{"compound": "Rb2KTlCl4", "space_group": "P2/m", "system": "on the lattice of Rb2KTlBr4", "method": "RS-DDH", "calculated smallest direct gap [eV]": 6.920}
{"compound": "Mg₂Al₂S₂Se₃", "space_group": "P3̄m1", "system": "-1.5% uniaxial strain along [1-100]", "method": "HSE06+D3", "calculated smallest direct gap [eV]": 2.452, "energy relative to the unstrained cell [meV/atom]": 1.499, "uniaxial stress, positive in tension [GPa]": -1.423}
{"compound": "Hf₄PdPt₃Ge₄", "space_group": "P4̄3m", "method": "DFT (r2SCAN)", "calculated smallest direct gap [eV]": 1.006}
{"compound": "double perovskite strontium aluminum niobate", "method": "DD-PBE0", "calculated smallest direct gap [eV]": 5.043}
{"compound": "zinc monosulfide", "space_group": "P3m1", "system": "+3.6% shear strain between [0001] and [1-100]", "experiment": "unstrained ZnS (sphalerite, F-43m): band gap = 3.54 eV (298 K)", "method": "hybrid DFT (HSE06)", "calculated smallest direct gap [eV]": 3.346}
{"compound": "scheelite-type yttrium vanadate", "system": "-3% biaxial strain in the (100) plane", "experiment": "unstrained YVO4 (I41/amd): band gap = 3.7 eV (host lattice of activated phosphor)", "method": "DD-RSH-CAM", "calculated smallest direct gap [eV]": 5.629}
{"compound": "magnesium tin nitride", "space_group": "P3m1", "experiment": "MgSnN2 (alloy, Fm-3m): band gap = 2.3 eV", "method": "HSEsol", "calculated smallest direct gap [eV]": 0.658}
{"compound": "BiPS2I2", "space_group": "Pm", "system": "on the lattice of BiPSe2I2", "method": "r2SCAN0", "calculated smallest direct gap [eV]": 2.416}
{"compound": "FrKF₂", "space_group": "R3̄m", "system": "-1.2% biaxial strain in the (0001) plane", "method": "CAM-B3LYP", "calculated smallest direct gap [eV]": 10.23}
{"compound": "Li₃GaP₂O₈", "space_group": "C2/m", "method": "hybrid DFT (HSE06)", "calculated smallest direct gap [eV]": 6.556}
{"compound": "diantimony trisulfide", "space_group": "P2₁/m", "experiment": "Sb2S3 (Pnma): smallest direct gap = 1.72 eV (single crystal, direct, optical absorption)", "method": "HISS", "calculated smallest direct gap [eV]": 1.696}
{"compound": "Ge₃Se₂Te", "space_group": "C2/c", "method": "TASK", "calculated smallest direct gap [eV]": 0.287}
{"compound": "AlGa₂PAs₂", "space_group": "I4̄m2", "system": "+2% uniaxial strain along [100]", "method": "TPSSh", "calculated smallest direct gap [eV]": 1.897}
{"compound": "KLiO", "space_group": "Cmce", "method": "GW (G₀W₀@PBEsol)", "calculated smallest direct gap [eV]": 4.601}
{"compound": "ordered ZnSe₀.₂₅Te₀.₇₅", "space_group": "P4̄m2", "method": "HISS", "calculated smallest direct gap [eV]": 2.460}
{"compound": "K2NaLiZn2Se4", "space_group": "C222", "system": "on the lattice of K2NaLiZn2Te4", "method": "hybrid DFT (HSE06)", "calculated smallest direct gap [eV]": 2.112}
{"compound": "LaBiO₂Se", "space_group": "P2₁/m", "system": "+3% uniaxial strain along [001]", "method": "DD-r2SCANH", "calculated smallest direct gap [eV]": 3.674}
{"compound": "TiMnCoGe", "space_group": "F-43m", "method": "hybrid DFT (HSE06)", "calculated smallest direct gap [eV]": 1.502}
{"compound": "Pb₆SiO₈", "space_group": "F4̄3m", "method": "hybrid DFT (HSE06)", "calculated smallest direct gap [eV]": 3.425}
{"compound": "ScAlO3", "space_group": "P21/m", "method": "AM05", "calculated smallest direct gap [eV]": 5.005}
{"compound": "ordered ZnGeP₁.₅Sb₀.₅", "space_group": "C2", "system": "-3.6% uniaxial strain along [010]", "method": "GLLB-SC", "calculated smallest direct gap [eV]": 1.127}
{"compound": "WMo2S5Te", "space_group": "Cm", "method": "HISS", "calculated smallest direct gap [eV]": 2.063}
{"compound": "Ba₃In₂O₆", "space_group": "I4/mmm", "system": "+2% uniaxial strain along [110], other dimensions held", "method": "AM05", "calculated smallest direct gap [eV]": 1.355}
{"compound": "Mg₃Zn₃SnO₈", "space_group": "C2/m", "system": "on the lattice of Mg3Zn3GeO8", "method": "DD-RSH-CAM", "calculated smallest direct gap [eV]": 5.756}
{"compound": "Ac4N2Se3", "space_group": "C2/m", "method": "TASK", "calculated smallest direct gap [eV]": 2.262}
{"compound": "ordered Cd₀.₅Mg₀.₅S₀.₅Se₀.₅", "space_group": "Cm", "method": "hybrid DFT (HSE06)", "calculated smallest direct gap [eV]": 2.646}
{"compound": "zinc-blende boron monophosphide", "system": "-2.4% uniaxial strain along [001]", "experiment": "BP (F-43m): smallest direct gap = 4.25 eV (film, photo- and electroreflectance)", "method": "SCAN0", "calculated smallest direct gap [eV]": 5.002, "energy relative to the unstrained cell [meV/atom]": 7.524, "uniaxial stress, positive in tension [GPa]": -8.596}
{"compound": "NaCa₄B₃N₆", "space_group": "Im3̄m", "method": "DD-RSH-CAM", "calculated smallest direct gap [eV]": 4.656}
{"compound": "CdCl₃", "space_group": "C2", "method": "DD-PBE0", "calculated smallest direct gap [eV]": 5.912}
{"compound": "Zn₂Al₂O₅", "space_group": "Ima2", "method": "hybrid DFT (HSE06)", "calculated smallest direct gap [eV]": 3.952}
{"compound": "Mg₃Te₂S", "space_group": "Cc", "system": "+1.5% biaxial strain in the (001) plane, other dimensions held", "method": "rSCAN", "calculated smallest direct gap [eV]": 2.679}
{"compound": "Al₆BAs₇", "space_group": "R3m", "method": "LC-ωPBE", "remark": "doubtful: the result may have an error that comes from the set-up or the analysis", "calculated smallest direct gap [eV]": 9.516}